LDA run on NiB [Cmcm], -1.5% uniaxial strain along [001] finished: density of electronic states g(E) within roughly 0.2 eV on either side of the Fermi level = 0.270 states/eV per atom, Fermi-surface average of vF = 4.848 10⁵ m/s, elastic strain energy = 1.639 meV/atom, stress along the uniaxial loading direction (positive for tension) = -4.421 GPa
HSEsol run on GaIn2P3 [Imm2] finished: calculated direct band gap = 1.671 eV
PBE+D3(BJ) run on AlB7N8 [Fmm2], under an applied pressure of 2 GPa finished: conduction-band effective mass = 0.81 m0
PBE run on sodium telluride (Na2Te) [P6_3/mmc] finished: G_VRH = 5.66 GPa, VRH Young's modulus = 15.55 GPa, elastic stiffness coefficient c11 = 35.14 GPa, elastic stiffness coefficient c12 = 30.96 GPa, elastic stiffness coefficient c13 = 10.70 GPa
PBEsol run on GeSi5C6 [P3m1], -3% uniaxial strain along [11-20] finished: ⟨ε⊥⟩ = 0.451 %
MACE-MPA-0 (machine-learned potential) run on MgPbLi2AsPO8 [P3] (remark: without LO-TO splitting) finished: highest Γ-point phonon frequency = 977 cm-1
PBE run on PbVCSn [P3m1], under an applied pressure of 12 GPa finished: atomic volume = 18.2 Å^3/atom
HSE06@PBE run on WTeO6 [R-3], ε_biax = +2% in the (0001) plane finished: calculated direct band gap = 3.196 eV
PBEsol run on AlHf [P-6m2] finished: density of electronic states g(E) within roughly 0.4 eV on either side of the Fermi level = 0.946 states/eV per atom
PBE run on FeGeSi [Ima2], magnetic moments reversed on every other (110) plane finished: largest local spin magnetic moment μ_spin = 0.003 μ_B
PBE run on Zr2CN [P4/mmm], ε_biax = -1.2% in the (001) plane finished: atomic volume = 12.4 Å^3/atom
PBE+D3(BJ) run on silver aluminum telluride (AgAlTe2) [Amm2] finished: atomic volume = 26.1 Å^3/atom [measured: AgAlTe2 (I-42d): volume = 29.31 Å³/atom (diffraction)]
PBE+D3(BJ) run on Ge5SiN8 [R-3m], ε_biax = +2% in the (0001) plane (remark: doubtful: it includes the strain energy of another functional's geometry) finished: elastic strain energy = 7.452 meV/atom
PBEsol run on TiSiC2 [P3m1], -0.5% uniaxial deformation along [0001] finished: atomic volume = 11.5 Å^3/atom
PBEsol run on AlNa5Se2S2 [P2_1] finished: atomic volume = 23.5 Å^3/atom
PBEsol run on TiMoS4 [Cmmm] finished: density of electronic states g(E) within roughly 0.2 eV on either side of the Fermi level = 0.673 states/eV per atom